Compound	Space group	System	Functional	Remark	Result	observed
cubic La2O7Sn2	Fd-3m	-1.5% biaxial strain in the (001) plane	PET-MAD-S 1.6+D3(BJ) (machine-learned potential)	-	energy relative to the unstrained cell 5.500 meV/atom; mean in-plane stress, positive in tension -4.304 GPa	-
α-quartz GeO2	P3121	-	DFT-PBE	-	energy of formation -1.50 eV/atom	formation enthalpy -537.6 kJ/mol (hexagonal)
Pd	-	-	PW91	-	volume 15.3 Å³/atom	volume 14.75 Å³/atom (diffraction)
trigonal Hf2SSe5Zr	P3m1	+0.5% uniaxial strain along [0001]	r²SCAN+rVV10	-	energy relative to the unstrained cell 0.067 meV/atom; uniaxial stress, positive in tension 0.171 GPa	-
orthorhombic CaO6PbSn2	Amm2	-	PBE0	-	calculated band gap 3.35 eV	-
monoclinic AlCuLa4O8	C2/m	+2.4% biaxial strain in the (010) plane	DFT-PBEsol	-	volume 13.7 Å³/atom	-
orthorhombic CuNi2Sn	Ama2	-	DFT-PBEsol	-	lattice constant a 4.240 Å; lattice constant b 9.216 Å; lattice constant c 5.253 Å; density 9.698 g/cm³; mean distance to the nearest neighbour 2.531 Å; shortest distance from Cu to its first shell of neighbours 2.504 Å	-
HfSi3O8	R3m	-	DFT-PBEsol	-	volume 19.8 Å³/atom	-
wurtzite AlP	P63mc	-	DFT-PBE	-	static permittivity 10.5	AlP (F-43m): static permittivity 9.8 (300 K)
cubic Te	Pm-3m	-1.2% biaxial strain in the (001) plane	DFT-PBEsol	doubtful	density of states at the Fermi level 0.532 states/eV per atom; energy relative to the unstrained cell 4.097 meV/atom	-
trigonal Hg6SSe2Te3	P3m1	-	DFT-r2SCAN	-	lattice constant a 4.488 Å; lattice constant c 21.99 Å; density 7.691 g/cm³; mean distance to the nearest neighbour 2.708 Å; shortest distance from Te to its first shell of neighbours 2.803 Å; longest distance from Te to its first shell of neighbours 2.842 Å	-
1T-PtTe2	-	-	PBE+D3(BJ)	-	resistivity times mean free path, ρλ (mean over directions) 15.43 10⁻¹⁶ Ω m²; resistivity times mean free path, ρλ (in the basal plane) 14.74 10⁻¹⁶ Ω m²; resistivity times mean free path, ρλ (along c) 17.02 10⁻¹⁶ Ω m²; Poisson's ratio (Hill average) 0.256; longitudinal speed of sound in a polycrystal 3.539 km/s; transverse speed of sound in a polycrystal 2.027 km/s	-
monoclinic AgInSSe	Cc	on the lattice of AgGaSSe	mBJ	-	mean electron mass 0.21 m_e	-
HfZrS2TeSe	Pm	-2.4% biaxial strain in the (001) plane	PBE+D3(BJ)	-	lattice constant a 6.254 Å; lattice constant b 3.624 Å; lattice constant c 12.57 Å; density 6.303 g/cm³; mean distance to the nearest neighbour 2.598 Å; shortest distance from S to its first shell of neighbours 2.496 Å	-
Cd4Mn2Se3Te3	Pm	-2.4% biaxial strain in the (001) plane	DFT-HSE06	-	calculated band gap 1.22 eV	-
CoFe	R-3m	+1.5% uniaxial strain along [0001]	DFT-PBEsol	-	mean Fermi velocity 2.745 10⁵ m/s; largest spin moment on one atom 2.346 μB; energy relative to the unstrained cell 1.963 meV/atom; uniaxial stress, positive in tension 4.232 GPa	unstrained CoFe (CuZn type, Pm-3m): ordered moment 3 μB (for Fe, ordered state)